RbSnCl3 in Amm2, (010) surface, 19.0 Å film
functional: HSE06 hybrid DFT
remark: doubtful: the cells may differ in a second way, such as a distortion that only some of them made, so their differences needn't come from the stated change
calculated band gap: 2.53 eV

Cu3Sc3Se4S2 in Cm, #8
functional: r2SCAN meta-GGA
calculated band gap: 0.94 eV

CrSbSe in P213, #198
functional: HSE06 hybrid DFT
calculated band gap: 0.97 eV

HfTi2O in Cmmm, (100) surface, 11.4 Å film
functional: SCAN+rVV10
calculated band gap: 0.00 eV

AuNb2 in P4/nmm, #129, (100)-oriented surface, 5.0 Å film
functional: HISS+SOC
calculated band gap: 0.00 eV

SnCu3 in I4/mmm, #139, (100)-oriented surface, 5.7 Å film
functional: r2SCAN meta-GGA
calculated band gap: 0.00 eV
experiment: bulk SnCu3 (phase not stated): band gap 0 eV (a metal, no gap)

Pt5Rh2Mo2 in C2/m, #12, (001)-oriented surface, 15.6 Å film
functional: HSE06 hybrid DFT
calculated band gap: 0.00 eV

AlGa3BAs5 in Cm, #8, (010)-oriented surface, 5.8 Å film
functional: r2SCAN meta-GGA
calculated band gap: 0.36 eV

V3SbRh12 in Im-3m
functional: PBEsol+DMFT
calculated band gap: 0.00 eV

CuCsF3 in P4/mbm, #127, (100)-oriented surface, 6.4 Å film
functional: EV93
calculated band gap: 0.00 eV

Ba5P4 in Cmce, #64, (001)-oriented surface, 4.2 Å film
functional: DFT (PBEsol)
calculated band gap: 0.29 eV

ZrThN2I2 in P4mm, #99
functional: RS-DDH
calculated band gap: 2.69 eV

TlCl in Fm-3m, #225, (110)-oriented surface, 11.2 Å film
functional: DFT (PBEsol)
calculated band gap: 1.89 eV
experiment: bulk TlCl (Pm-3m): band gap 3.2 eV (single crystal, luminescence excitation spectra)

InLiK2As2 in Cmce, #64, (110)-oriented surface, 14.8 Å film
functional: HSE06 hybrid DFT
calculated band gap: 1.33 eV

MoTe2 in P-6m2, #187, freestanding sheet, 4 layers
functional: rVV10
calculated band gap: 0.93 eV
experiment: MoTe2 (P63/mmc): optical gap 1.19 eV (film, 1 layer, 2 K, photoluminescence)

NbLuO4 in I41/amd, #141
functional: DD-RSH-CAM
calculated band gap: 7.19 eV

ordered Cd0.5Zn0.5S in Cm, #8, (010)-oriented surface, 3.9 Å film
functional: HISS
calculated band gap: 3.85 eV

TiAuIn in Cmcm
functional: r2SCAN meta-GGA
calculated band gap: 0.00 eV

TiTcCoSn in F-43m, (110) surface, 8.7 Å film
functional: AM05
calculated band gap: 0.00 eV

Ti3Fe3As2P in P-6
functional: HSE06 hybrid DFT
calculated band gap: 0.00 eV

RuCo6 in R-3, (10-11) surface, 12.4 Å film
functional: GAM
calculated band gap: 0.00 eV

Ta5Nb2Ni6, (10-11) film, about 8 Å thick (on the ordered crystal's own axes), with Mo for the outermost Nb
functional: HISS
calculated band gap: 0.00 eV

MgCN2, (11-20) thin film, about 8 Å thick, with Zn for the outermost Mg
functional: HISS+SOC
calculated band gap: 5.02 eV

Hg7ZnMg2S6Se4 in C2, #5
functional: revPBE0
calculated band gap: 1.71 eV